Computed values

formula & symmetry & system & functional & result & lab value \\
\hline
Rb$_2$Ba$_2$Sr$_2$W$_2$O$_{11}$ & P1, #1 & - & DFT-PBEsol & mean atomic volume 16.0 Å^3/atom & - \\
LiMnS$_2$ & C2/m, #12 & - & DFT (r2SCAN) & max. atomic moment 3.59 Bohr magnetons; magnetization 0.00 T; lowest energy among non-FM spin configurations, referenced to FM -69 meV per magnetic atom & - \\
LiZnI$_3$ & C222$_1$, #20 & - & r2SCAN+rVV10 & magnetization M 0.00 Bohr magnetons per atom & - \\
NaFe$_2$NbO$_6$ & R3, #146 & - & r2SCAN+U & max. atomic moment 3.94 Bohr magnetons; magnetization 0.00 T; lowest energy among non-FM spin configurations, referenced to FM -113 meV per magnetic atom & - \\
RbKO & R-3m & - & r2SCAN+rVV10 & heat of formation -1.14 eV/atom & - \\
SiNF & P3m1 & - & r2SCAN+rVV10 & magnetization M 0.00 Bohr magnetons per atom & - \\
Hf$_3$Co$_2$PdSn$_3$ & P$\bar{6}$2m, #189 & - & DFT (r2SCAN) & magnetization M 0.00 Bohr magnetons per atom & - \\
(H$_3$O)BeAsO$_4$ & P1, #1 & - & DFT (r2SCAN) & calculated smallest direct gap 5.13 eV & - \\
NaNbF6 & Fm-3m & - & r2SCAN+U & heat of formation -3.38 eV/atom & - \\
LiGaVO$_4$ & C2/c, #15 & - & r2SCAN+U & heat of formation -2.32 eV/atom & - \\
BiTeI & R3m, #160 & - & r2SCAN+rVV10 & heat of formation -0.41 eV/atom & BiTeI (P3m1): formation enthalpy = -82.58 kJ/mol (298 K, EMF data of Aliev and Babanly 2008) \\
ZnSnF6 & R-3 & - & PBE0 & calculated energy band gap 7.11 eV & - \\
Sr$_2$ZrO$_4$ & Cmce, #64 & - & DFT (r2SCAN) & mass density 5.08 g cm⁻³; ΔE vs. competing phases 18 meV per atom; atomization energy per atom 6.35 eV/atom & - \\
MgBe4S5 & I-4 & compare: mixture & LDA against the same mixture & energy above the competing phase assemblage in the local-density approximation 57 meV per atom & - \\
Mn$_3$TeS$_2$ & Cmcm, #63 & - & DFT (r2SCAN) & heat of formation -0.86 eV/atom & - \\
Cd$_2$Mn$_3$O$_8$ & C2/m, #12 & pH: 14, window: potential & a Pourbaix diagram (r2SCAN, with tabulated energies of ions and oxides) & largest thermodynamic driving force for aqueous decomposition at pH 14 over the 0.6 to 1.5 V potential window 0.08 eV/atom; maximum fraction of atoms other than O and H dissolved or released as gas at pH 14 between 0.6 and 1.5 V 100 %; volume ratio of oxygen-containing solid products to the parent phase at its least stable potential between 0.6 and 1.5 V at pH 14 0.0; lower potential limit of aqueous stability at pH 14 0.85 V; anodic stability limit in aqueous solution at pH 14 1.38 V & - \\